Calculated properties

compound  symmetry  system  functional  remark  ω<sub>max</sub>(Γ) [cm^-1]  measured
L10 GaTi  -  -  DFT (r2SCAN)  without LO-TO splitting  273  -
In4Se3S  P3m1  -  r²SCAN+D3(BJ)  without LO-TO splitting  269  -
rhombohedral Nb<sub>3</sub>Hf<sub>2</sub>N<sub>5</sub>  R-3m, #166  -  DFT (PBEsol)  without LO-TO splitting  563  -
cubic Co<sub>2</sub>Hf  Fd-3m, #227  -  CHGNet 0.3.0 (machine-learned potential)  without LO-TO splitting  152  -
2H-AlN  -  -  DFT (r2SCAN)  without LO-TO splitting  739  AlN (F-43m): highest zone-centre phonon = 646 cm⁻¹ (film, infrared spectroscopic ellipsometry)
tetragonal SnRuSr<sub>2</sub>O<sub>6</sub>  I4/m, #87  -  SevenNet-0 (machine-learned potential)  without LO-TO splitting  707  -
tetragonal Nb<sub>2</sub>S<sub>5</sub>  I4/mmm, #139  -  DFT (PBE)  without LO-TO splitting  501  -
orthorhombic Au<sub>4</sub>SSe  Amm2, #38  -  DFT (PBE)  without LO-TO splitting  290  -
HfWSi2  P4/mmm  -  PET-OMAD-S (machine-learned potential)  without LO-TO splitting  325  -
trigonal MoWS<sub>2</sub>Se<sub>2</sub>  P3m1, #156  +4.5% biaxial strain in the (0001) plane  SevenNet-l3i5+D3(BJ) (machine-learned potential)  without LO-TO splitting  401  -
rhombohedral Sc<sub>4</sub>BN<sub>5</sub>  R-3m, #166  -  MACE-MPA-0 (machine-learned potential)  without LO-TO splitting  658  -
trigonal Al4TeSeS2  P3m1, trigonal  P = 1.5 GPa  PET-OMAD-S+D3(BJ) (machine-learned potential)  without LO-TO splitting  481  -
Ni3PSn2Cl  R3m  -  PET-OMat-S (machine-learned potential)  without LO-TO splitting  412  -
W4Ag3  Fmm2  -  EAM (force field)  without LO-TO splitting  223  -
Ca2HfZrO6  P4/mmm  -  DFT (PBE)  without LO-TO splitting  800  -
SiC  P63/mmc  +2% uniaxial strain along [11-20]  DFT (PBE)  without LO-TO splitting  757  unstrained SiC (3C (zinc blende), F-43m): highest zone-centre phonon = 797.5 cm⁻¹ (292 K, FTIR reflectance)
orthorhombic W<sub>2</sub>Ta<sub>2</sub>TiC<sub>5</sub>  Imm2, #44  -  PET-OMat-S (machine-learned potential)  without LO-TO splitting  653  -
PtGe3SeSTe2  Pm  -  PET-OMat-S (machine-learned potential)  without LO-TO splitting  234  -
beta-Sn<sub>3</sub>N<sub>4</sub>  -  -  PBE+D3(BJ)  without LO-TO splitting  750  -
tetragonal SnZrPb<sub>2</sub>O<sub>6</sub>  P4mm, #99  -  MACE-MPA-0 (machine-learned potential)  without LO-TO splitting  695  -
orthorhombic MoTi  Cmmm, #65  -  DFT (PBE)  without LO-TO splitting  228  -
cubic Ga<sub>3</sub>Y  Pm-3m, #221  at 10 GPa  DFT (PBE)  without LO-TO splitting  242  -
tetragonal SnSi<sub>4</sub>Ge<sub>5</sub>  I-4, #82  -  PET-OMat-S (machine-learned potential)  without LO-TO splitting  387  -
Zr3Sn  Fm-3m  -  PET-OMat-S (machine-learned potential)  without LO-TO splitting  176  -
In6As5N  P31m  -  DFT (PBEsol)  without LO-TO splitting  479  -
willemite-II Si<sub>3</sub>N<sub>4</sub>  -  at 16 GPa  SevenNet-0 (machine-learned potential)  without LO-TO splitting  988  Si3N4 (P63/m) at ambient pressure: highest zone-centre phonon = 1047 cm⁻¹ (Raman)
B2 YRh  Pm-3m  at 8 GPa  SevenNet-l3i5 (machine-learned potential)  without LO-TO splitting  147  -
CaF2  Fm-3m  +4.5% shear strain between [001] and [110]  revPBE  without LO-TO splitting  296  unstrained CaF2 (fluorite, Fm-3m): highest zone-centre phonon = 323 cm⁻¹ (single crystal, 300 K, Raman spectroscopy)
trigonal ScBN<sub>2</sub>  P3m1, #156  on the lattice of AlBN2  DFT (PBE)  without LO-TO splitting  1243  -
Li4CaHgSn2  R-3m  -  MACE-MPA-0 (machine-learned potential)  without LO-TO splitting  318  -
hexagonal GaAlSr  P-6m2, #187  -  DFT (PBEsol)  without LO-TO splitting  297  -
monoclinic Ni<sub>4</sub>GeSi<sub>3</sub>  Pm, #6  -  PET-OMat-S (machine-learned potential)  without LO-TO splitting  391  -